Simulation summary

We ran r2SCAN meta-GGA on PbSnTe2 (space group R-3m) and found that its volume is 33 Å³ per atom.
When monoclinic ordered ZrI1.5Br1.5 (space group Pm, #6) (under 1.5 GPa) is calculated with PET-OMat-S+D3(BJ) (machine-learned potential), the volume is 31 Å³ per atom.
When perovskite-type Sc3BIn is calculated with MACE-MPA-0 (machine-learned potential), the shear modulus (Hill average) is 50.92 GPa, the Young's modulus (Hill average) is 122.5 GPa, the elastic constant C11 is 151.4 GPa, the elastic constant C12 is 27.55 GPa, the elastic constant C44 is 44.68 GPa and the Poisson's ratio (Hill average) is 0.203.
We ran r²SCAN+D3(BJ) on monoclinic Bi1 Sb1 Se1 Te2 (space group Cm, #8) (+3% (001) biaxial strain) and found that its volume is 33 Å³ per atom.
We ran DFT (PBEsol) on rhombohedral C1 Si3 (space group R3m, #160) (-1% uniaxial strain parallel to [0001]) (remark: doubtful: the k-mesh, or the interpolation on it, may be too coarse; without LO-TO splitting) and found that its highest zone-center phonon is 716 cm⁻¹.
When Mg2TiGeO6 (space group R3) (on the lattice of Mg2SnGeO6) is calculated with RPBE, the calculated band gap is 3.0 eV.
When CrF2 (space group P21/c) (+1.2% biaxial strain in the (100) plane) is calculated with r²SCAN+rVV10, the magnetic moment is 1.3 μB per atom.
When orthorhombic As4 Sr3 (space group Fdd2, #43) is calculated with r2SCAN meta-GGA, the density is 4.630 g/cm³, the mean distance to the nearest neighbour is 2.772 Å, the lattice constant a is 14.94 Å, the lattice constant b is 17.96 Å, the lattice constant c is 6.013 Å and the mean distance from the As site to its first shell of neighbours is 2.503 Å. As measured, it has a = 14.84, b = 17.89, c = 5.97 Å (diffraction, on the paper's own axes).
We ran LDA+SOC on D022 VAl3 (remark: doubtful: it includes the strain energy of another functional's geometry) and found that its formation energy is -0.3 eV per atom. As measured, it has a formation enthalpy of -111 kJ/mol, or -0.288 eV per atom (at 298 K, by calorimetry).
We ran DFT (PBE) on RbI (space group P63/mmc) (at 1 GPa) and found that its shear modulus (Hill average) is 4.99 GPa, its Young's modulus (Hill average) is 13.38 GPa, its elastic constant C11 is 17.02 GPa, its elastic constant C12 is 12.15 GPa and its elastic constant C13 is 11.21 GPa. Measurements on RbI (Fm-3m) at ambient pressure find a shear modulus of 4.9 GPa (polycrystal, 298 K). Measurements on RbI (NaCl structure, Fm-3m) at ambient pressure find a Young's modulus of 13.04 GPa (polycrystal, 298 K, Voigt-Reuss-Hill average of single-crystal constants, from single-crystal elastic constants).
When orthorhombic Sb4 Sr3 (space group Fdd2, #43) is calculated with WC (remark: doubtful: the gap is so narrow that the bands may be inverted), the electron effective mass is 0.20 electron masses.
When cubic B1 Mn6 Ti6 (space group Fd-3m, #227) is calculated with DFT (PBE), the magnetic moment is 0.3 μB per atom.
We ran PBE0 on rhombohedral Hg1 Se1 Te1 Zn1 (space group R3m, #160) (-2% uniaxial strain parallel to [0001]) and found that its calculated band gap is 1.1 eV.
When L12 Pd3Au (+2% (110) biaxial strain) is calculated with DFT (PBEsol), the density of states within about 0.2 eV of the Fermi level is 1.290 states/eV per atom, the energy relative to the unstrained cell is 10.77 meV/atom and the mean in-plane stress, positive in tension is 5.713 GPa.
We ran GFN1-xTB (tight binding) on h-BN (+3.6% uniaxial strain parallel to [1-100]) and found that its energy relative to the unstrained cell is 27.40 meV/atom and its uniaxial stress, positive in tension is 26.22 GPa.
When wurtzite CdTe (space group P6_3mc, #186) (-2% (11-20) biaxial strain) is calculated with SevenNet-l3i5+D3(BJ) (machine-learned potential), the volume is 34 Å³ per atom. Experiment gives unstrained CdTe (F-43m) a volume of 34.01 Å³/atom (diffraction).
When orthorhombic Cr1 K1 Li2 O3 (space group Pnma, #62) is calculated with r2SCAN meta-GGA, the largest spin moment on one atom is 2.880 μB.
We ran r2SCAN meta-GGA on orthorhombic Al8 Cu3 Ir1 (space group C222, #21) (+1% (001) biaxial strain) and found that its volume is 15 Å³ per atom.
We ran DFT-LDA on InB3N4 (space group P-43m) and found that its elastic constant C44 is 171.9 GPa, its Poisson's ratio (Hill average) is 0.271, its Vickers hardness (empirical estimate) is 23.85 GPa, its longitudinal speed of sound in a polycrystal is 9.657 km/s, its transverse speed of sound in a polycrystal is 5.415 km/s and its elastic Debye temperature is 903.4 K.
We ran DFT (PBE) on orthorhombic Al3 As2 Ga1 Sb2 (space group Fmm2, #42) (-0.8% (001) biaxial strain) and found that its longest distance from As to its first shell of neighbours is 2.537 Å and its strain normal to the (001) plane is 0.725 %.
We ran DFT (PBE) on tetragonal Ca2 O6 Ru1 Ta1 (space group I4/m, #87) and found that its magnetic moment is 0.1 μB per atom.
We ran DFT-LDA on hexagonal ordered Sn0.5Si0.5O2 (space group P6_3mc, #186) (remark: doubtful: it includes the strain energy of another functional's geometry) and found that its formation energy is -2.3 eV per atom.
When tetragonal Fe2 Mn3 Ni5 (space group P4/mmm, #123) (under biaxial strain of +1.5% in the (001) plane, other dimensions fixed) is calculated with DFT-LDA, the calculated band gap is 0.0 eV.
When orthorhombic Al1 As1 Ga1 N1 (space group Pmm2, #25) is calculated with AM05, the formation energy is -0.3 eV per atom.
We ran DFT (PBE) on monoclinic O10 Ta3 V1 (space group Pm, #6) and found that its formation energy is -2.7 eV per atom.
When tetragonal Ag1 In1 (space group P4/mmm, #123) (-0.5% (100) biaxial strain) is calculated with DFT-LDA, the calculated band gap is 0.0 eV.
When hexagonal Sb4 Sn3 (space group P6_3/m, #176) is calculated with PET-OMat-S (machine-learned potential), the lowest optical phonon at the zone centre (negative if imaginary) is 23.02 cm⁻¹.
When NiAs-type CrAs is calculated with DFT (PBEsol), the volume is 15 Å³ per atom. Experimentally, CrAs (Pnma) has a volume of 15.57 Å³/atom (diffraction).
When natrite (Na2CO3) (+2% (010) biaxial strain) is calculated with r2SCAN meta-GGA, the longest distance from Na to its first shell of neighbours is 3.216 Å and the strain normal to the (010) plane is -1.064 %.
We ran SevenNet-l3i5+D3(BJ) (machine-learned potential) on orthorhombic Nb1 O5 Ta1 (space group Pmm2, #25) and found that its volume is 13 Å³ per atom.
We ran PET-MAD-S 1.6 (machine-learned potential) on normal spinel MgIn2O4 and found that its longitudinal speed of sound in a polycrystal is 6.284 km/s, its transverse speed of sound in a polycrystal is 3.251 km/s and its elastic Debye temperature is 463.8 K.
When cubic ordered PdIn1.25Ga0.75 (space group P-43m, #215) is calculated with DFT (PBEsol) (remark: doubtful), the density of states within about 0.4 eV of the Fermi level is 0.339 states/eV per atom.